Experimentally, CeB6 (Pm-3m) has a volume of 10.12 Å³/atom (165 K, diffraction). When CeB6 (space group Pm-3m) is calculated with PBEsol, at 300 K with vibrations, on the crystal relaxed again in that, the mean atomic volume is 9.9 Å3/atom.

Experimentally, O21Pb4Se6V2 (Fdd2) has a volume of 15.07 Å³/atom (296 K, diffraction). When O21Pb4Se6V2 (space group Fdd2, #43) is calculated with HSE06, the mean atomic volume is 16.1 Å3/atom.

As measured, Ba2Cu3NaS5 (C2/m) has a volume of 21.12 Å³/atom (150 K, diffraction). We ran vdW-DF-cx on Ba2Cu3NaS5 (space group C2/m, #12) and found that its mean atomic volume is 20.7 Å3/atom.

As measured, NbSi2 (P6222) has a volume of 14.60 Å³/atom (diffraction). When C40 niobium disilicide is calculated with revPBE+D3, the mean atomic volume is 13.9 Å3/atom.

We ran LDA on boron subphosphide (space group R-3m, #166) and found that its mean atomic volume is 8.5 Å3/atom.

Experiment gives CaF2 (Fm-3m) a volume of 13.59 Å³/atom (diffraction). We ran r2SCAN on calcium difluoride (space group Fm-3m, #225) and found that its mean atomic volume is 13.4 Å3/atom.

We ran BLYP on In3Ru (space group P42/mnm, #136) and found that its mean atomic volume is 24.7 Å3/atom.

Experiment gives Pd3Zr (P63/mmc) a volume of 15.74 Å³/atom (diffraction). We ran PET-MAD (a learned potential that was trained on r2SCAN), at its own relaxed structure and not DFT's on Ni3Ti-type Pd3Zr and found that its mean atomic volume is 16.0 Å3/atom.

Experimentally, RbH2PO4 (Fdd2) has a volume of 13.04 Å³/atom (diffraction). When tetragonal RDP is calculated with PBE, the mean atomic volume is 13.8 Å3/atom.

In the lab, Cl2Cu3H6MgO6 (P-3m1) shows a volume of 10.88 Å³/atom (293 K, diffraction). When haydeeite (Cl2Cu3H6MgO6) is calculated with vdW-DF2, the mean atomic volume is 11.8 Å3/atom.

Measurements on Li2CO3 (C2/c) find a volume of 9.88 Å³/atom (diffraction). When zabuyelite (Li2CO3) (space group C2/c) is calculated with HSE06+D3, the mean atomic volume is 9.3 Å3/atom.

As measured, ZnTa2O6 (Pbcn) has a volume of 11.32 Å³/atom (diffraction). When ZnTa2O6 (space group P42/mnm) is calculated with r2SCAN+D4, the mean atomic volume is 11.4 Å3/atom.

We ran r2SCAN+D3 on Fe2Ta (space group P63/mmc, #194) and found that its mean atomic volume is 13.3 Å3/atom.

When ordered chalcopyrite zinc tin diphosphide is calculated with SCAN, the mean atomic volume is 22.4 Å3/atom.

As measured, TlCl (Pm-3m) has a volume of 29.68 Å³/atom (diffraction). We ran LAK on TlCl (space group Pm-3m) and found that its mean atomic volume is 30.0 Å3/atom.

Measurements on CaCO3 (Pnma) find a volume of 11.35 Å³/atom (diffraction). We ran B3LYP on aragonite calcium carbonate and found that its mean atomic volume is 11.7 Å3/atom.

When strontium boride (space group Pm-3m, #221) is calculated with SCAN, the mean atomic volume is 10.4 Å3/atom.

Experiment gives Li (Im-3m) a volume of 21.63 Å³/atom (293 K, diffraction). We ran HSEsol on metallic lithium (space group Im-3m, #229) and found that its mean atomic volume is 20.7 Å3/atom.

In the lab, GdAgGe (P-62m) shows a volume of 20.92 Å³/atom (diffraction). When GdAgGe (space group P-62m) is calculated with optB86b-vdW, the mean atomic volume is 20.9 Å3/atom.

In experiments on Ba5In4Te4S7 (Imm2), the volume is 31.43 Å³/atom (293 K, diffraction). When Ba5In4Te4S7 (space group Imm2) is calculated with r2SCAN+D4, the mean atomic volume is 31.9 Å3/atom.

In experiments on Cd4As2Br3 (Pa-3), the volume is 27.95 Å³/atom (150 K, diffraction). When Cd4As2Br3 (space group Pa-3) is calculated with PBE, the mean atomic volume is 30.1 Å3/atom.

When Mo5Si3 (I4/mcm) is measured, the volume is 14.17 Å³/atom (diffraction). We ran RPBE on tetragonal pentamolybdenum trisilicide and found that its mean atomic volume is 14.6 Å3/atom.

When Co2MnGe (space group Fm-3m) is calculated with vdW-DF3-opt2, the mean atomic volume is 11.5 Å3/atom.

Measurements on LaCuOS (P4/nmm) find a volume of 17.00 Å³/atom (diffraction). We ran LAK on lanthanum copper oxysulfide (space group P4/nmm, #129) and found that its mean atomic volume is 17.6 Å3/atom.

Measurements on Cs2ZnGe3S8 (P21/c) find a volume of 27.55 Å³/atom (293 K, diffraction). We ran r2SCAN-L on Cs2ZnGe3S8 (space group P21/c) (remark: it relaxed far from the starting structure) and found that its mean atomic volume is 28.4 Å3/atom.

When Heusler Ru2SnTi (space group Fm-3m, #225) is calculated with rVV10, the mean atomic volume is 15.9 Å3/atom.

Experimentally, Nb3Ir (Pm-3n) has a volume of 16.89 Å³/atom (diffraction). We ran SCAN on Nb3Ir (space group Pm-3n) and found that its mean atomic volume is 16.9 Å3/atom.

As measured, Mo2N (I41/amd) has a volume of 11.76 Å³/atom (diffraction). We ran BEEF-vdW on dimolybdenum nitride (space group I41/amd, #141) and found that its mean atomic volume is 12.2 Å3/atom.

When CdCr2Se4 (Fd-3m) is measured, the volume is 22.07 Å³/atom (diffraction). When spinel cadmium selenochromite is calculated with MS2, the mean atomic volume is 22.3 Å3/atom.

Experimentally, CeO2 (Fm-3m) has a volume of 13.18 Å³/atom (298 K, diffraction). When ceria (CeO2) (space group Fm-3m) is calculated with rev-vdW-DF2, the mean atomic volume is 13.4 Å3/atom.

Measurements on Sn4As3 (R-3m) find a volume of 24.76 Å³/atom (diffraction). When Sn4As3 (space group R-3m) is calculated with r2SCAN+D4, the mean atomic volume is 25.0 Å3/atom.

When CrSi (P213) is measured, the volume is 12.33 Å³/atom (diffraction). We ran PET-OMat (a learned potential that was trained on PBE), at its own relaxed structure and not DFT's on chromium monosilicide (space group P213, #198) and found that its mean atomic volume is 12.1 Å3/atom.